DFT results

AgCl4Cu3 in I-42m, no. 121, (001)-plane biaxial strain: +0.8% | GFN1-xTB (tight binding) | calculated E_g 1.68 eV
Ge2Se10Sn3 in P-3m1, no. 164 | r2SCAN+rVV10 (remark: doubtful: it relaxed to a cell whose proportions differ from the given one's by over 8%) | elastic constant C33 28.65 GPa | elastic constant C44 8.70 GPa | Poisson's ratio ν_H in the Hill approximation 0.261
PtS4Sn in P-3m1, no. 164 | SCAN0 | calculated E_g 2.48 eV
La5ScIn2N2 in I4/mmm | HISS | wavenumber of the lowest-lying optical phonon at the Brillouin zone centre (negative if imaginary) 43.04 1/cm
CrB-type BW, +0.5% uniaxial deformation along [001] | DFT-r2SCAN | DOS near E_F (about ±0.2 eV) 0.367 states/eV per atom | ⟨v_F⟩ 7.053 10⁵ m/s | strain energy 0.306 meV atom⁻¹ | σ (uniaxial, tension positive) 2.098 GPa
ScRhIr2 in P4/mmm | optB88-vdW | DOS near E_F (about ±0.2 eV) 0.989 states/eV per atom | ⟨v_F⟩ 4.057 10⁵ m/s | G_VRH 109.7 GPa | Young's modulus E in the Hill approximation 283.5 GPa | elastic constant C11 324.3 GPa | elastic constant C12 180.6 GPa
AgGa6Zn in P4/mmm, no. 123 | DFT-PBEsol | volume 17.0 Å³/atom
NiRuW2 in I4/mmm, no. 139, constrained to the W2RuPt lattice | DFT-r2SCAN | direction-averaged resistivity scaling figure of merit (ρ_0λ) 9.533 10⁻¹⁶ Ω m² | product of resistivity and electron mean free path in the ab plane 8.784 10⁻¹⁶ Ω m² | ρλ along the c-axis 11.49 10⁻¹⁶ Ω m²
LaSe2 in Immm, no. 71, (010)-plane biaxial strain: +1.5% | DFT-HSE06 | calculated E_g (direct) 2.047 eV | strain energy 3.348 meV atom⁻¹ | average in-plane stress (tensile positive) 1.181 GPa
Cu2Ta3 in I4/mmm, no. 139, constrained to the V3Cu2 lattice | SevenNet-l3i5 (machine-learned potential) (remark: doubtful: it relaxed to a cell whose proportions differ from the given one's by over 8%) | wavenumber of the lowest-lying optical phonon at the Brillouin zone centre (negative if imaginary) 91.61 1/cm
VS2 in R-3m, -0.8% biaxial strain in the (0001) plane | r2SCAN+D3(BJ) (remark: without LO-TO splitting) | highest optical phonon frequency at Γ 441 1/cm [experimental value: unstrained VS2 (P-3m1): highest zone-centre phonon 390 cm⁻¹ (powder, 5 K, far-infrared absorption in a CsI pellet)]
HfKO3 in C2/m, no. 12 | DFT-HSE06 (remark: without LO-TO splitting) | highest optical phonon frequency at Γ 1021 1/cm
Bi2CoO6 in P-31m, no. 162, +2.4% uniaxial deformation along [0001] | DFT-HSE06 | maximum local spin moment 2.764 Bohr magnetons
InNi3Si2 in P6/mmm, no. 191 | rSCAN | calculated E_g 0.00 eV
Al3CoSc3Sn2 in P-62m, no. 189 | PBEsol+DMFT | maximum PM-phase persistent d-shell moment 0.086 Bohr magnetons | max. d-shell μ_inst 1.385 Bohr magnetons | quasiparticle mass enhancement 1.065
Cu3Ga2O6Sc in P-3m1, no. 164 | DFT-PBEsol (remark: without LO-TO splitting) | highest optical phonon frequency at Γ 744 1/cm
YRhP in P-62m | DFT-r2SCAN | calculated E_g 0.00 eV
zincblende AlP in F-43m, no. 216, +1.2% uniaxial deformation along [111] | GFN1-xTB (tight binding) | strain energy 1.129 meV atom⁻¹ | σ (uniaxial, tension positive) 1.395 GPa
AlCuRu2 in P4mm, no. 99 | DFT-PBEsol | electrical resistivity at 300 K 40.8 μΩ·cm
CaMg5Se6 in Cm | rMS-RPBEl (remark: doubtful: it includes the strain energy of another functional's geometry) | mixing energy relative to MgSe and CaSe in the F-43m structure 15.83 meV atom⁻¹
Cd4Mg2SeTe5 in P3m1, no. 156 | r2SCAN-L | E_form -0.72 eV/atom
Ba2PtSe in P4/mmm, no. 123 | WC+SOC (remark: doubtful) | effective mass of electrons 0.28 m_e
AlSeSn in P4/nmm, no. 129 | DFT-PBEsol (remark: without LO-TO splitting) | highest optical phonon frequency at Γ 190 1/cm
AlCu in Pm-3m, no. 221, (001)-plane biaxial strain: +1.6% | DFT-HSE06 | volume 13.3 Å³/atom [experimental value: unstrained AlCu (C2/m): volume 14.03 Å³/atom (diffraction)]